Simulation summary

| Formula | Symmetry | Case | Theory | Remark | Result | observed |
|---|---|---|---|---|---|---|
| MoW2S5Se | - | atomically thin sheet, -0.5% uniaxial strain along the shortest lattice vector | GFN1-xTB (tight binding) | - | calculated electronic band gap 1.7 eV | - |
| zinc-blende copper(I) chloride | - | +3% [110] uniaxial strain | PET-OMAD-S+D3(BJ) (machine-learned potential) | without LO-TO splitting | highest-frequency Γ mode without LO–TO splitting 202 cm^-1 | unstrained CuCl (F-43m): highest zone-centre phonon 173 cm⁻¹ (single crystal, 80 K, Raman) |
| trigonal ordered In0.5Ga0.5N | P3m1, #156 | - | r2SCAN | - | calculated min. direct gap 0.660 eV | In0.5Ga0.5N (alloy, wurtzite, P63mc): band gap 1.75 eV (film, 295 K, optical absorption) |
| rhombohedral Nb2LiNaO6 | R3, #146 | - | HSE06@PBE | - | calculated electronic band gap 6.0 eV | - |